Calculations on a sheet of Sc$_2$SeTe$_2$ (in-plane uniaxial ε = +2%, ⊥ shortest lattice translation) with PET-MAD-S 1.6 (machine-learned potential) yield a total energy per atom referenced to zero strain of 2.509 meV atom⁻¹ and a uniaxial stress (tension positive) of 1.385 N/m.
Calculations on CsKMoF$_6$ (F$\bar{4}$3m) with DFT (LDA) yield a unit-cell parameter a of 8.462 Å, a ρ$_{calc}$ of 4.187 g/cm^3 and a mean nearest-neighbour distance of 2.178 Å.
Calculations on AlB3N4 (P3m1) with DFT-HSE06 yield a calculated minimum vertical band gap of 6.385 eV.
Calculations on manganese metal (Im$\bar{3}$m) (external pressure of 3 GPa) with SCAN yield a mean density of states in a window of roughly ±0.2 eV centred on E$_F$ of 1.639 states/eV per atom, a Fermi velocity averaged over the Fermi surface of 2.994 10⁵ m/s, a spin polarization near the Fermi level of 58.91 % and a maximum local spin moment of 0.873 μ_B. As measured, Mn (α) at ambient pressure has an ordered moment of 1.9 μB (for Mn, site I).
With MACE-MPA-0+D3(BJ) (machine-learned potential), we obtain for Al$_2$TaNbO$_8$ (Cm) (-1.5% biaxial strain parallel to (001)) a cell volume per atom of 12 Å^3/atom.
With MACE-MPA-0 (machine-learned potential), we obtain for In$_2$GaPAs$_2$ (Imm2) (+0.5% biaxial strain parallel to (100)) a cell volume per atom of 27 Å^3/atom.
With SevenNet-l3i5 (machine-learned potential), we obtain for LaTi$_2$SbO$_6$ (Cm) a lowest ω$_{opt}$(Γ) (< 0 if imaginary) of 53.13 cm^-1.
With rev-vdW-DF2, we obtain for Sn$_5$Mg$_3$O$_8$ (P4mm) a cell volume per atom of 18 Å^3/atom.
Calculations on Cu$_5$Zn (P$\bar{3}$m1) (+2.4% biaxial strain parallel to (11$\bar{2}$0)) with DFT-PBEsol yield an out-of-plane strain normal to (11$\bar{2}$0) of -1.934 %.
Calculations on TiTa (Cmmm) (+3% biaxial strain parallel to (001)) with EAM (force field) yield a lowest ω$_{opt}$(Γ) (< 0 if imaginary) of 74.49 cm^-1.
Calculations on SiGe (Pmma) (+2% biaxial strain in the (010) plane) with DFT (LDA) yield a lowest ω$_{opt}$(Γ) (< 0 if imaginary) of 105.5 cm^-1.
Calculations on FeMn$_2$PtNi$_4$ (P4mm) with DFT-PBE yield a cell volume per atom of 12 Å^3/atom.
Calculations on K$_2$Be$_2$AsP (P$\bar{6}$m2) with DFT-PBEsol yield a cell volume per atom of 21 Å^3/atom.
With DFT-PBEsol, we obtain for BaLiTeF (P4/nmm) (-1.6% biaxial strain parallel to (110)) a total energy per atom referenced to zero strain of 2.583 meV atom⁻¹ and a ⟨σ$_∥$⟩ (tension positive) of -1.076 GPa.
With PBE+D3(BJ), we obtain for zinc germanium dinitride (R3m) a formation energy of -0.1 eV atom⁻¹.
Calculations on Fe2CoPtB2 (Cm) with SevenNet-0 (machine-learned potential) yield a bulk modulus K of 226 GPa.
With WC, we obtain for YSc$_2$In$_2$N$_5$ (R3m) (+3% biaxial strain parallel to (0001)) an electron effective mass of 0.59 m0.
With CHGNet 0.3.0 (machine-learned potential), we obtain for Hf$_3$NbO$_8$ (P$\bar{4}$m2) a cell volume per atom of 11 Å^3/atom.
Calculations on ordered Ga$_{0.125}$Al$_{0.875}$N (P4/mmm) with MACE-MPA-0 (machine-learned potential) yield a cell volume per atom of 8 Å^3/atom.
With PBE+U, we obtain for SrNi$_4$O$_7$ (C2/c) a unit-cell parameter a of 13.74 Å, a b-axis length of 9.297 Å, a cell length c of 5.651 Å and a conventional-cell β of 108.2 °.
With DFT-r2SCAN, we obtain for LiNbO3-type magnesium metatitanate a hole effective mass m$_h$* harmonically averaged over directions of 1.903 m0.
Calculations on TiTaGe2 (Pmm2) with DFT-PBEsol yield a lowest ω$_{opt}$(Γ) (< 0 if imaginary) of 87.59 cm^-1.
Calculations on Ga$_3$Al$_3$N$_2$As$_4$ (P3m1) with MACE-MPA-0 (machine-learned potential) yield an elastic stiffness constant C$_{44}$ of 31.86 GPa.
Calculations on Cu2HgBr4 (I-42m) with GFN1-xTB (tight binding) yield a G$_{VRH}$ of 7.44 GPa, a polycrystalline Young's modulus (Hill) of 19.19 GPa, an elastic stiffness constant C$_{11}$ of 20.28 GPa, an elastic stiffness constant C$_{12}$ of 11.68 GPa and an elastic stiffness constant C$_{13}$ of 12.22 GPa.
Calculations on Mn$_4$InAlB$_4$ (Cmmm) ([001]–[100] shear strain: +2.25%) with PET-OMat-S (machine-learned potential) yield a total energy per atom referenced to zero strain of 2.091 meV atom⁻¹ and a shear stress of 3.044 GPa.
With PET-MAD-S 1.6+D3(BJ) (machine-learned potential), we obtain for antimony(III) selenide (Pnma) (uniaxial [010] strain of +3%) a cell volume per atom of 28 Å^3/atom. In the lab, unstrained Sb2Se3 (Pnma) shows a volume of 26.92 Å³/atom (diffraction).
Calculations on CoNi$_2$Cu$_2$ (R3m) ((0001) in-plane biaxial strain of +1.5%, no out-of-plane cell relaxation) with DFT-r2SCAN yield a mean nearest-neighbour distance of 2.489 Å, a shortest Cu–X distance (X in the first shell) of 2.504 Å and a longest Cu bond length in the first coordination shell of 2.563 Å.
Calculations on Pb$_2$TiSnO$_6$ (P4mm) with MACE-MPA-0 (machine-learned potential) yield a formation energy of -2.0 eV atom⁻¹.
Calculations on In$_2$NSb (R3m) with DFT-PBEsol yield a formation energy of 0.3 eV atom⁻¹.
With DFT-r2SCAN, we obtain for LaTiPt$_2$ (Fm$\bar{3}$m) (remark: not the ground state; without LO-TO splitting) an ω$_{max}$(Γ) of 156 cm^-1.
With DFT-r2SCAN, we obtain for Hf$_5$ZrN$_6$ (P2/m) ((001) in-plane biaxial strain of +2%, no out-of-plane cell relaxation) a mean density of states in a window of roughly ±0.4 eV centred on E$_F$ of 0.291 states/eV per atom, a total energy per atom referenced to zero strain of 17.65 meV atom⁻¹ and a ⟨σ$_∥$⟩ (tension positive) of 12.00 GPa.
With r2SCAN+rVV10, we obtain for TaNbN (P4/nmm) a mean density of states in a window of roughly ±0.2 eV centred on E$_F$ of 0.546 states/eV per atom.